Calculated properties

| formula | symmetry | case | functional | result | measured |
|---|---|---|---|---|---|
| triclinic Sb2SeTe2 | P-1 | - | r²SCAN+D3(BJ) | unit cell dimension a 4.196 Å; lattice parameter b 11.09 Å; unit-cell edge length c 11.29 Å; density 6.215 g/cm³; average nearest-neighbor distance ⟨dNN⟩ 2.928 Å; average spacing between neighboring layers 10.13 Å | - |
| HfNb2VN4 | P3m1 | - | DFT (r2SCAN) | unit cell dimension a 2.964 Å; unit-cell edge length c 10.91 Å; density 9.428 g/cm³; average nearest-neighbor distance ⟨dNN⟩ 2.168 Å; separation of the closest pair of atoms 2.105 Å | - |
| Cu2Sb-type AlGeMn | P4/nmm | - | DFT (r2SCAN) | unit cell dimension a 3.858 Å; unit-cell edge length c 5.977 Å; density 5.771 g/cm³; average nearest-neighbor distance ⟨dNN⟩ 2.521 Å; avg. distance from Al to its 9 NNs 2.661 Å | a = 3.914, c = 5.933 Å (Cu2Sb type), density 5.65 g/cm³ (tetragonal) |
| orthorhombic AlGa3Sb4 | Amm2 | substitutional Sn on the Sb site (Sn(Sb)) (next to 4 Ga), 1 in 16 | DFT (r2SCAN) | unit cell dimension a 4.344 Å; lattice parameter b 8.708 Å; unit-cell edge length c 12.28 Å; average distance from the impurity site to the 4 nearest atoms 2.624 Å; lattice volume change on a per-atom basis -0.007 % | - |
| orthorhombic FeV11 | Immm | - | DFT (r2SCAN) | unit cell dimension a 4.202 Å; lattice parameter b 5.921 Å; unit-cell edge length c 12.43 Å; density 6.617 g/cm³; average nearest-neighbor distance ⟨dNN⟩ 2.524 Å; separation of the closest pair of atoms 2.499 Å | - |
| α-HgS | - | substitutional W on the Hg site (W(Hg)), 1 in 12 | r²SCAN+rVV10 | unit cell dimension a 4.018 Å; average distance from the impurity site to the 2 nearest atoms 2.413 Å; lattice volume change on a per-atom basis -3.674 % | - |
| monoclinic HfS2SeTe3Zr2 | Cm | - | rVV10 | unit cell dimension a 14.74 Å; lattice parameter b 3.874 Å; unit-cell edge length c 9.425 Å; density 5.738 g/cm³; average nearest-neighbor distance ⟨dNN⟩ 2.702 Å; lattice parameter β (conventional cell) 107.5 deg | - |
| hexagonal delafossite CuO2Sc | - | substitutional Au on the Sc site (Au(Sc)), 1 in 8 | hybrid DFT (HSE06) | unit cell dimension a 3.232 Å; unit-cell edge length c 11.43 Å; average distance from the impurity site to the 6 nearest atoms 2.219 Å; lattice volume change on a per-atom basis 1.051 % | - |
| Ag3InAl2Se6 | I-4 | Cd substituting for Al (site 3 of 3), 1 in 4 | DFT (r2SCAN) | unit cell dimension a 6.032 Å; unit-cell edge length c 34.60 Å; average distance from the impurity site to the 4 nearest atoms 2.637 Å; lattice volume change on a per-atom basis 1.872 % | - |
| tetragonal EuP2Ru2 | I4/mmm | substitutional Cu on the Ru site (Cu(Ru)), 1 in 10 | DFT (PBEsol) | unit cell dimension a 4.008 Å; unit-cell edge length c 9.882 Å; average distance from the impurity site to the 4 nearest atoms 2.363 Å; lattice volume change on a per-atom basis -0.965 % | - |
| monoclinic CoNi6Pt7 | C2/m | substitutional Cu on the Pt site (Cu(Pt)) (site 1 of 4), 1 in 21 | DFT (r2SCAN) | unit cell dimension a 8.159 Å; lattice parameter b 3.816 Å; unit-cell edge length c 11.99 Å; average distance from the impurity site to the 12 nearest atoms 2.620 Å; lattice volume change on a per-atom basis -0.479 % | - |
| hexagonal In2PdY6 | P-62m | substitutional Zr on the Y site (Zr(Y)) (14-fold site), 1 in 18 | DFT (r2SCAN) | unit cell dimension a 8.729 Å; unit-cell edge length c 3.815 Å; average distance from the impurity site to the 2 nearest atoms 2.717 Å; lattice volume change on a per-atom basis -1.272 % | - |
| MgLa2PtO6 | P21/c | - | hybrid DFT (HSE06) | unit cell dimension a 5.560 Å; lattice parameter b 5.652 Å; unit-cell edge length c 9.657 Å; density 7.943 g/cm³; average nearest-neighbor distance ⟨dNN⟩ 2.092 Å; lattice parameter β (conventional cell) 125.2 deg | a = 5.592, b = 5.628 Å (diffraction, on the paper's own axes) |
| cubic perovskite BaNbO3 | Pm-3m | Hf substituting for Nb, 1 in 8 | DFT (r2SCAN) | unit cell dimension a 4.109 Å; average distance from the impurity site to the 6 nearest atoms 2.075 Å; lattice volume change on a per-atom basis 0.697 % | - |
| triclinic Al11LaMn | P-1 | - | DFT (r2SCAN) | unit cell dimension a 5.210 Å; lattice parameter b 6.837 Å; unit-cell edge length c 7.103 Å | - |
| monoclinic P3SbSn2Zn2 | C2 | substitutional Li on the Zn site (Li(Zn)), 12.5% Li | DFT (r2SCAN) | unit cell dimension a 13.02 Å; lattice parameter b 5.795 Å; unit-cell edge length c 5.807 Å; average distance from the impurity site to the 4 nearest atoms 2.481 Å; lattice volume change on a per-atom basis -0.001 % | - |